First-principles data

As measured, unstrained TiPd3 (Pm-3m) has a volume of 13.94 Å³/atom (diffraction). Within r²SCAN, L12 TiPd3 ((111) in-plane biaxial strain of +1.5%) is found to have a cell volume per atom of 15.0 Å^3/atom.
Within PBEsol, CaCd4Zn2 intermetallic [I4/mmm] is found to have a cell volume per atom of 20.1 Å^3/atom.
Within PBEsol, Na2YLiI5Br [P1] is found to have a cell volume per atom of 35.9 Å^3/atom.
Zn7Se6Te [Imm2] was studied in Stillinger-Weber (force field), where its cell volume per atom equals 23.6 Å^3/atom.
Within LDA, HfPdNiCu intermetallic [Pmmm] is found to have a cell volume per atom of 13.6 Å^3/atom.
YRuIr intermetallic [Imma] ((001) in-plane biaxial strain of -3%) was studied in r2SCAN+SOC, where its cell volume per atom equals 17.4 Å^3/atom.
Within GAM, Mg3Zn3S2Te3Se [Cm] (+2% uniaxial strain along [010]) is found to have a cell volume per atom of 28.3 Å^3/atom.
CdZn3SSe3 [P3m1] was studied in r2SCAN+D4, where its cell volume per atom equals 23.1 Å^3/atom.
Within Tersoff (force field), Ge2Si [P-3m1] is found to have a cell volume per atom of 21.7 Å^3/atom.
calcium indium oxide (Ca3InO) [Pm-3m] (pressurized to 6 GPa) was studied in HSE06, where its cell volume per atom equals 21.2 Å^3/atom.
magnesium cadmium zinc oxide (MgCdZn3O5) [R3m] was studied in HSE06, where its cell volume per atom equals 12.7 Å^3/atom.
magnesium gallium selenide (MgGa2Se4) [P-42m] was studied in PET-OMAD-S+D3(BJ) (machine-learned potential), where its cell volume per atom equals 23.7 Å^3/atom.
In experiments on unstrained LuVO4 (I41/amd), the volume is 12.80 Å³/atom (298 K, diffraction). Within r2SCAN-L, scheelite LuVO4 ((110) in-plane biaxial strain of -2.4%) is found to have a cell volume per atom of 11.2 Å^3/atom.
Within SCAN+rVV10, ScSnSbTe4 [R3m] (under uniaxial strain of -2% in the [0001] direction) is found to have a cell volume per atom of 31.0 Å^3/atom.
Within LDA, gallium aluminum phosphide (Ga2Al3P5) [R3m] (pressurized to 4 GPa) is found to have a cell volume per atom of 19.2 Å^3/atom.
Within SOGGA, Ag4Ni intermetallic [C2/m] is found to have a cell volume per atom of 15.2 Å^3/atom.